{"compound": "CuPd2Sn", "space_group": "P4/mmm", "method": "HSE", "mean atomic volume [A^3/atom]": 15.4}
{"compound": "Cr3Ni5", "space_group": "Cmmm", "method": "GGA-PBEsol", "remark": "doubtful", "unit cell dimension a [Å]": 6.957, "lattice constant b [Å]": 7.200, "c lattice constant [Å]": 3.436, "mass per unit volume [g/cm³]": 8.672, "mean nearest-neighbour (NN) spacing [Å]": 2.439}
{"compound": "Al3Ni4W", "space_group": "I4/mmm", "system": "+1% strain applied along the [001] axis", "method": "GGA-PBEsol", "DOS within ~0.2 eV of EF [states/eV per atom]": 0.546, "total energy per atom referenced to zero strain [meV/atom]": 0.530, "uniaxial tensile stress (negative in compression) [GPa]": 1.176}
{"compound": "Ni6AgAuZn4", "space_group": "I4/mmm", "method": "PET-OMat-S (machine-learned potential)", "bulk elastic modulus [GPa]": 148}
{"compound": "WAl2", "space_group": "I4/mmm", "method": "r2SCAN+SOC", "DOS within ~0.2 eV of EF [states/eV per atom]": 0.759}
{"compound": "CuPt7", "space_group": "Fm-3m", "system": "-2% strain applied along the [111] axis", "experimental value": "unstrained CuPt7 (Fm-3m): volume = 14.77 Å³/atom (diffraction)", "method": "GGA-PBEsol", "mean atomic volume [A^3/atom]": 14.6}
{"compound": "B3Ga2N5", "space_group": "Cm", "system": "under biaxial strain of -0.75% in the (010) plane", "method": "HSE", "calculated band gap [eV]": 4.34}
{"compound": "GaBPAs", "space_group": "R3m", "system": "-1.2% biaxial strain in the (0001) plane", "method": "BEEF-vdW", "total energy per atom referenced to zero strain [meV/atom]": 3.526, "average in-plane stress (σxx + σyy)/2 (tensile > 0) [GPa]": -2.734}
{"compound": "Ba2Ir3Pt", "space_group": "Cm", "method": "r²SCAN", "mean atomic volume [A^3/atom]": 20.6}
{"compound": "In3AlNSb3", "space_group": "P3m1", "method": "MS-B86bl", "mean atomic volume [A^3/atom]": 28.9}
{"compound": "Mg2NiAl", "space_group": "P63/mmc", "system": "+1.5% uniaxial strain along [1-100]", "method": "HSE", "calculated band gap [eV]": 0.00}
{"compound": "NTi3", "space_group": "P6322", "method": "MACE-MPA-0 (machine-learned potential)", "bulk elastic modulus [GPa]": 137}
{"compound": "Al3CoPtRu", "space_group": "P4mm", "system": "biaxially strained by +3% in the (001) plane, cell otherwise fixed", "method": "PET-OMat-S (machine-learned potential)", "total energy per atom referenced to zero strain [meV/atom]": 28.88, "average in-plane stress (σxx + σyy)/2 (tensile > 0) [GPa]": 10.90}
{"compound": "Cd3Hg3SSe5", "space_group": "Cm", "method": "MACE-MPA-0 (machine-learned potential)", "VRH shear modulus G [GPa]": 12.69, "E_VRH [GPa]": 34.46, "Poisson's ratio (Voigt–Reuss–Hill average)": 0.358, "longitudinal sound velocity vl (polycrystalline) [km/s]": 3.017, "vt (polycrystal) [km/s]": 1.419, "Debye temperature ΘD from the average sound velocity [K]": 153.0}
{"compound": "Rb2MnI4", "space_group": "I4/mmm", "method": "MACE-MPA-0 (machine-learned potential)", "remark": "not the ground state", "VRH shear modulus G [GPa]": 8.01, "E_VRH [GPa]": 20.37, "c11 [GPa]": 29.03, "c12 [GPa]": 8.03, "c13 [GPa]": 8.65, "c33 [GPa]": 25.13}
{"compound": "Nb", "space_group": "Fd-3m", "experimental value": "Nb (Im-3m): band gap = 0 eV (a metal, no gap)", "method": "HISS", "calculated band gap [eV]": 0.00}
{"compound": "MgSe5Te2Zn6", "space_group": "R3m", "method": "PET-OMat-S (machine-learned potential)", "mean atomic volume [A^3/atom]": 25.8}
{"compound": "Fe2PtAl3", "space_group": "P4/mmm", "system": "-2% uniaxial strain along [100]", "method": "PET-OMat-S (machine-learned potential)", "total energy per atom referenced to zero strain [meV/atom]": 2.333, "uniaxial tensile stress (negative in compression) [GPa]": -3.081}
{"compound": "BaCd3O6Sr2", "space_group": "C2", "method": "HSE", "calculated band gap [eV]": 2.85}
{"compound": "CdMg2O4Zn", "space_group": "C2/m", "method": "GGA-PBEsol", "electron effective mass [m0]": 0.24}
{"compound": "CaO4SiSr", "space_group": "Cmcm", "method": "HSE", "calculated band gap [eV]": 5.96}
{"compound": "CdGa2O6Si", "space_group": "R3", "method": "r²SCAN", "mass per unit volume [g/cm³]": 6.286, "mean nearest-neighbour (NN) spacing [Å]": 1.869, "unit cell dimension a [Å]": 5.131, "c lattice constant [Å]": 26.13}
{"compound": "ErRbS2", "space_group": "R-3m", "system": "+2% strain applied along the [1-100] axis", "method": "HSE", "remark": "doubtful: the k-points may have missed a band edge, or a crossing of bands", "calculated band gap [eV]": 3.26}
{"compound": "Al4Hf2Y", "space_group": "I4/mmm", "method": "MACE-MPA-0 (machine-learned potential)", "minimum optical phonon frequency ω_min at the Γ point (imaginary modes negative) [1/cm]": 50.78}
{"compound": "B3Fe2Os", "space_group": "R32", "method": "r²SCAN", "ΔEf [eV/atom]": -0.02}
{"compound": "AsIn2PS6", "space_group": "Pmmn", "method": "optPBE-vdW", "mean atomic volume [A^3/atom]": 26.2}
{"compound": "As6GaIn7P2", "space_group": "Pmm2", "system": "biaxially strained by +2% in the (001) plane, cell otherwise fixed", "method": "PET-OMat-S (machine-learned potential)", "total energy per atom referenced to zero strain [meV/atom]": 7.671, "average in-plane stress (σxx + σyy)/2 (tensile > 0) [GPa]": 2.089}
{"compound": "As4Co6Mg", "space_group": "P-6m2", "method": "PBEsol+DMFT", "largest persistent d-electron local moment in the paramagnet [Bohr magnetons]": 0.219, "largest instantaneous d-shell moment m_inst [Bohr magnetons]": 1.394, "quasiparticle mass enhancement 1/Z": 1.450}
{"compound": "WZr8", "space_group": "I4/mmm", "system": "biaxially strained by +1% in the (001) plane, cell otherwise fixed", "method": "PET-MAD-S 1.6 (machine-learned potential)", "total energy per atom referenced to zero strain [meV/atom]": 2.242, "average in-plane stress (σxx + σyy)/2 (tensile > 0) [GPa]": 1.597}
{"compound": "AgAlCuPt", "space_group": "Pmmm", "system": "sheared by +1.5% between the [010] and [100] axes", "method": "rev-vdW-DF2", "DOS within ~0.2 eV of EF [states/eV per atom]": 0.376, "average vF [10⁵ m/s]": 7.053, "total energy per atom referenced to zero strain [meV/atom]": 0.940, "tangential stress [GPa]": 1.357}
{"compound": "Ne", "space_group": "Im-3m", "method": "HSE06+D3", "remark": "doubtful: two programs disagree under rVV10", "mean atomic volume [A^3/atom]": 18.9}
{"compound": "As5B3In5Sb3", "space_group": "R3m", "method": "PET-OMAD-S (machine-learned potential)", "ΔEf [eV/atom]": 0.35}